Simulation summary

HSE06 run on SnZn2SiAs4 [I-42m, tetragonal], (100) slab, 14.2 Å film finished: ionization energy = 5.45 eV
SCAN run on CrCuS2 [R3m, rhombohedral] finished: largest spin moment on one atom = 2.925 μB; vs expt.: ordered moment = 2.37 μB (for Cr, by neutron diffraction)